Computed values

When trigonal TiSSe in No. 156 is calculated with PBE+D3(BJ), the volume is 19 Å³ per atom.
When Ga2TeSe in Cm is calculated with PBE+D3(BJ), the volume is 26 Å³ per atom.
Measurements on CrTe (P63/mmc) find a volume of 21.31 Å³/atom (diffraction). When NiAs-type chromium monotelluride is calculated with DFT (PBEsol), the volume is 21 Å³ per atom.
When monoclinic CrMnP2S6 in No. 5 is calculated with rev-vdW-DF2, the volume is 19 Å³ per atom.
We ran DFT (r2SCAN) on W2Mo in P-3m1 and found that its volume is 16 Å³ per atom.
Experiment gives GeO2 (P3221) a volume of 13.53 Å³/atom (diffraction). We ran DFT (PBE) on alpha-quartz germania in No. 154 and found that its volume is 14 Å³ per atom.
We ran rev-vdW-DF2 on Mg3ICl5 in P31m and found that its volume is 25 Å³ per atom.
When hexagonal Ni2CdPb in No. 187 is calculated with PET-OMat-S (machine-learned potential), the volume is 18 Å³ per atom.
When trigonal ordered In0.5Ga0.5As in No. 156 is calculated with DFT (PBEsol), the volume is 25 Å³ per atom.
When Si3C in R3m is calculated with PET-MAD-S 1.6 (machine-learned potential), the volume is 15 Å³ per atom.
When Li3PO4 (Pmn21) is measured, the volume is 9.72 Å³/atom (diffraction). When β-Li3PO4 in Pmn21 is calculated with DFT (PBE), the volume is 10 Å³ per atom.
When rhombohedral ordered CdS0.8Se0.2 in No. 160 is calculated with DFT (PBE), the volume is 27 Å³ per atom.